Computed values

Formula  Symmetry  Case  Theory  Remark  Result  experimental value
monoclinic CuMoP2Se6  C2/c  -  HSE06  -  largest local magnetic moment (spin contribution) 2.419 μB  -
rhombohedral CoGaNi2O6  R3  +3% (0001) biaxial strain, out-of-plane dimension fixed  HSE06  -  largest local magnetic moment (spin contribution) 1.658 μB  -
rhombohedral CaF6Re  R-3  under uniaxial strain of -2.4% in the [0001] direction  r2SCAN  doubtful: it relaxed to a cell whose proportions differ from the given one's by over 8%  largest local magnetic moment (spin contribution) 2.585 μB; median optical excitation energy 11.17 eV; uniaxial tensile stress (negative in compression) -0.418 GPa  -
tetragonal MnO6RuSr2  P4/mcc  -  r2SCAN  -  largest local magnetic moment (spin contribution) 2.955 μB  -
Gd3NbO7  C2221  +3% shear strain between [010] and [100]  PBEsol+SOC  -  largest local magnetic moment (spin contribution) 6.737 μB; magnitude of the largest atomic orbital magnetic moment 0.017 μB  -
cubic In3Np  Pm-3m  -  HSE06  -  largest local magnetic moment (spin contribution) 3.661 μB  ordered moment = 1.5 μB (for Np, 4 K, Mössbauer spectroscopy)
hexagonal uranium(V,VI) oxide  -  initial symmetry P-62m  optB86b-vdW+U  -  largest local magnetic moment (spin contribution) 0.764 μB  -
trigonal F6NiPb2  P-3m1  at the lattice parameters of Ba2NiF6  MN15  -  largest local magnetic moment (spin contribution) 1.749 μB  -
tetragonal EuO6SrTi2  I-42m  -  HSE12s  -  largest local magnetic moment (spin contribution) 6.716 μB  -
monoclinic C8H32B6CrO2  P21/c  under 3 GPa  r2SCAN+SOC  not the ground state; doubtful: the run may have ended in a false, metastable or unconverged electronic or spin state  largest local magnetic moment (spin contribution) 1.978 μB; magnitude of the largest atomic orbital magnetic moment 0.009 μB  -
monoclinic Cr2Mg2O7  C2/m  two-up, one-down spin sequence  GAM  -  largest local magnetic moment (spin contribution) 1.112 μB; energy relative to the ferromagnetically initialized state 0.040 meV per Cr atom  -
trigonal BaO6RhSc  P-31c  -3% (0001) biaxial strain, out-of-plane dimension fixed  HSE06  -  largest local magnetic moment (spin contribution) 1.162 μB  -
NiTeMoO6  P21212  -  rVV10  not the ground state  largest local magnetic moment (spin contribution) 1.592 μB  -
Sr2UCu2S5  C2/m  +3% uniaxial strain along [001], other dimensions held  HSE06  -  largest local magnetic moment (spin contribution) 1.882 μB  -
HfTiVSe6  Cm  -  HSE06+D3(BJ)  -  largest local magnetic moment (spin contribution) 1.733 μB  -
rhombohedral GdInS2  R-3m  -  PBEsol+U+SOC  -  largest local magnetic moment (spin contribution) 6.831 μB; magnitude of the largest atomic orbital magnetic moment 0.007 μB  -
rhombohedral AlMn2S8V3  R-3m  -  r2SCAN  -  largest local magnetic moment (spin contribution) 4.236 μB  -
tetragonal Br5Rb2V  I4mm  -  HSE06  -  largest local magnetic moment (spin contribution) 1.994 μB  -
orthorhombic CaMn2O5  Pmmn  under uniaxial strain of +2% in the [001] direction  PBEsol  -  largest local magnetic moment (spin contribution) 2.131 μB; energy relative to the unstrained structure 0.358 meV per atom; uniaxial tensile stress (negative in compression) 0.561 GPa  -
murdochite-type Mg6MnO8  -  under uniaxial strain of -1% in the [001] direction  PBEsol+SOC  -  largest local magnetic moment (spin contribution) 2.743 μB; magnitude of the largest atomic orbital magnetic moment 0.017 μB  -
cubic CaO3V  Pm-3m  at the lattice parameters of SrVO3  SCAN  doubtful  largest local magnetic moment (spin contribution) 1.009 μB  -
tetragonal CuF5Fr2  P4/mmm  -  MS2  -  largest local magnetic moment (spin contribution) 1.143 μB  -
trigonal CaMnO6W  P312  -  DSH  -  largest local magnetic moment (spin contribution) 3.253 μB  -
VInSbF6  P3  spins up-up-down  PBEsol+SOC  -  largest local magnetic moment (spin contribution) 2.577 μB; magnitude of the largest atomic orbital magnetic moment 0.056 μB; energy relative to the ferromagnetically initialized solution -0.034 meV per V atom  -